First-principles data

Crystal	Space group	Case	Theory	Remark	Result	experiment
CdLa2PbO6	R3	-	DFT-LDA	-	enthalpy of formation -2.40 eV atom⁻¹	-
Cd1 Pb1 Sn2 Te4	P2/m, monoclinic	-	DFT (PBEsol)	-	computed band gap 0.00 eV	-
ordered AlP$_{0.5}$As$_{0.5}$	P3m1, trigonal	under 2 GPa	HSE06 hybrid DFT	-	computed lowest direct bandgap 2.845 eV	-
Mg2 Pb3 Se2 Te3	Imm2, orthorhombic	-	DFT (PBEsol)	-	enthalpy of formation -0.61 eV atom⁻¹	-
Tl2AgIrCl6	P-3m1	-	PET-OMat-S (machine-learned potential)	without LO-TO splitting	ω$_{max}$(Γ) 305 cm-1	-
Al1 Ga1 In1 Sb3	P3m1, trigonal	-	r2SCAN meta-GGA	-	crystal density 5.131 g/cm3; mean nearest-neighbour distance 2.690 angstrom; unit-cell edge length a 4.443 angstrom; c-axis length 10.92 angstrom; average nearest-neighbor distance at the 4-coordinate Sb site 2.725 angstrom	-
Co1 Fe1 Pt4 Ta2	Cmmm, orthorhombic	-	PBEsol+DMFT	-	computed band gap 0.00 eV	-
Au1 N1 Ti3	Pm$\bar{3}$m, cubic	-	DFT-LDA	-	net spin moment 0.00 μB/atom	-
AgAl4	I4/mmm	-	PET-OMAD-S (machine-learned potential)	-	volume per atom 16.2 Å³/atom	-
ordered Mg$_{0.5}$Hg$_{0.5}$Te	P3m1, trigonal	under 1 GPa	WC	-	volume per atom 33.2 Å³/atom	-
ScNiGe	P63mc	on the lattice of ScNiSn	WC	-	N(E) within ~0.2 eV of E$_{F}$ 0.795 states/eV per atom	-
Cr1 Si1 Te3	R$\bar{3}$, rhombohedral	+1.6% uniaxial strain parallel to [1$\bar{1}$00]	rVV10	-	highest spin magnetic moment among all atomic sites 3.126 μ_B; strain energy per atom 1.774 meV per atom; uniaxial stress (tension positive) 1.240 GPa	unstrained Cr1 Si1 Te3 (rhombohedral van der Waals layered, R-3): ordered moment 2.8 μB (single crystal, for Cr, 2 K, isothermal magnetization)